Computed values

Calculations on MgLa₂O₄ (Cmce, no. 64) with r2SCAN yield a K0 of 129 GPa. With r2SCAN, we obtain for NiZr2Te2 (R-3m) a K0 of 35 GPa. With r2SCAN+D4, we obtain for Hg3Bi2Sb2 (R-3m) a K0 of 28 GPa. Calculations on TlNi2GeO3(AsO4) (R-3) with r2SCAN+U yield a K0 of 72 GPa. With r2SCAN+rVV10, we obtain for SnPbTe₂ (P4/m, no. 83) a K0 of 20 GPa. With r2SCAN, we obtain for ZrSb2 (Pnma) a K0 of 91 GPa. With r2SCAN+D4, we obtain for Bi₂Th₂Li₄Te₃ (R3̄m, no. 166) a K0 of 26 GPa. With r2SCAN, we obtain for Na2Hf2As2O (I4/mmm) a K0 of 69 GPa. With r2SCAN, we obtain for CaPd3Ti4O12 (Im-3) a K0 of 232 GPa. Calculations on ordered Zn₂Ge₀.₇₅Si₀.₂₅O₄ (P4̄, no. 81) with r2SCAN yield a K0 of 131 GPa. Calculations on ordered Mg₀.₂₅Zn₀.₇₅O (Cm, no. 8) with r2SCAN yield a K0 of 143 GPa. Calculations on Mo₇Ta₁₆CuO₄₈ (P1, no. 1) with r2SCAN+U yield a K0 of 172 GPa. With PBEsol, we obtain for Sc₂MgO₄ (Fd3̄m, no. 227) a K0 of 153 GPa. With PBEsol, we obtain for Ba₇Cs₃N (P4/mbm, no. 127) a K0 of 5 GPa. Calculations on MgSrSbCl (R3̄m, no. 166) with r2SCAN+rVV10 yield a K0 of 41 GPa. Calculations on CoRe (P6̄m2, no. 187) with r2SCAN yield a K0 of 278 GPa. When Cr2O3 (R-3c) is measured, the bulk modulus is 234 GPa. With r2SCAN, we obtain for Cr₂O₃ (Pbcn, no. 60) a K0 of 238 GPa. Calculations on V₂ScO₄ (I4₁/amd, no. 141) with r2SCAN yield a K0 of 189 GPa. With r2SCAN+rVV10, we obtain for SnGaNi₂ (P2₁, no. 4) a K0 of 144 GPa. With r2SCAN+rVV10, we obtain for LiBaMgGaSiN4 (I-4) a K0 of 127 GPa. With r2SCAN, we obtain for HfCuRbSeS₂ (Cmcm, no. 63) a K0 of 41 GPa. Calculations on WMgN₂ (P2₁/m, no. 11) with r2SCAN yield a K0 of 246 GPa. With r2SCAN, we obtain for Au₂V₄C₃ (P3̄m1, no. 164) a K0 of 223 GPa. With r2SCAN, we obtain for Sc3Ru2GaGe2 (Cmcm) a K0 of 117 GPa. With r2SCAN, we obtain for InY₃Se₆ (Pnnm, no. 58) a K0 of 71 GPa. Calculations on AgTaMoS4 (Cmcm) with r2SCAN+rVV10 yield a K0 of 79 GPa. With r2SCAN, we obtain for Pt₂PdAs (Cmcm, no. 63) a K0 of 184 GPa. Calculations on HgZn3TeSe3 (R3m) with r2SCAN+rVV10 yield a K0 of 60 GPa. With r2SCAN, we obtain for TiTa4N5 (R-3m) a K0 of 348 GPa. With r2SCAN+rVV10, we obtain for Lu2S3 (Pnma) a K0 of 91 GPa. With r2SCAN+D4, we obtain for BC₇ (P6₃/mmc, no. 194) a K0 of 157 GPa. Measurements on BeF2 (amorphous) find a bulk modulus of 19 GPa (adiabatic). With r2SCAN+rVV10, we obtain for α-quartz BeF₂ a K0 of 29 GPa.